{"compound": "MnPd", "space_group": "Pm-3m, No. 221", "experiment": "volume 15.63 Å³/atom (diffraction)", "method": "optB86b-vdW", "cell volume per atom [Å³/atom]": 14.2}